Calculated properties

compound  symmetry  case  theory  formation energy [eV per atom]  measured
cerium phosphide  Fm-3m, No. 225  -  r²SCAN  -1.77  -
russellite bismuth tungstate  -  -  HSE06+D3  -1.67  formation enthalpy -1441 kJ/mol (oxide-melt solution calorimetry)
Sc2AlGe2  C2/m, No. 12  -  r²SCAN  -0.68  -
Li2MnF5  C2/c, No. 15  -  r2SCAN+rVV10  -3.06  -
rubidium iron molybdate  P-3m1, No. 164  -  r²SCAN  -2.08  -
C14 ZrMn2  -  no spin  r²SCAN  0.14  ZrMn2 (P63/mmc): formation enthalpy -74.1 kJ/mol (powder, high-temperature direct synthesis calorimetry)
TlAg5Se3  P4/nbm, No. 125  -  GGA-PBE  -0.13  -
YRhTl5  P4/mmm, No. 123  -  r²SCAN  -0.20  -
TmAgTe2  P-421m  -  r2SCAN+rVV10  -1.04  -
LiSrSbF6  Pmn21, No. 31  -  r2SCAN+rVV10  -3.12  -
BaCd2  Fd-3m, No. 227  -  r²SCAN  -0.32  -
LaYOSe2  P21/m, No. 11  -  r2SCAN+rVV10  -2.89  -
RbAg5Se3  P4/nbm, No. 125  -  r²SCAN  -0.39  -
TaFeCo2  Fm-3m, No. 225  -  r²SCAN  -0.15  -
niobium pentaiodide  P-1, No. 2  -  r2SCAN+D4  -0.54  NbI5 (phase not stated): formation enthalpy -64.6 kcal/mol (298 K)
CaRuRh2B2  Cmmm, No. 65  -  r²SCAN  -0.57  -